Experimentally, Cs2AgBiBr6 (Fm-3m) has a band gap of 2.12 eV (cubic double perovskite, single crystal, 300 K, UV-visible absorption).
Q: What does DFT-HSE06 give for cubic Cs2AgBiBr6 (space group Fm-3m)?
A: The calculated band gap is 2.07 eV.

Q: What does DFT-r2SCAN give for orthorhombic ThCuAu8 (space group Cmcm)?
A: The density is 16.82 g/cm³, the energy above competing phases is 45 meV/atom, the cohesive energy is 4.00 eV/atom and the states at Fermi level is 0.24 per eV per atom.

Q: What does r2SCAN+rVV10, with faces that a learned potential relaxed and DFT didn't give for triclinic KTl3MnV2TeO12 (space group P1)?
A: The formation energy of a 5 nm particle, from slabs that a learned potential relaxed and DFT didn't is -1.785 eV per atom.

Q: What does DFT-HSE06 give for triclinic MgGa2TeSe3 (space group P1)?
A: The calculated band gap is 2.63 eV.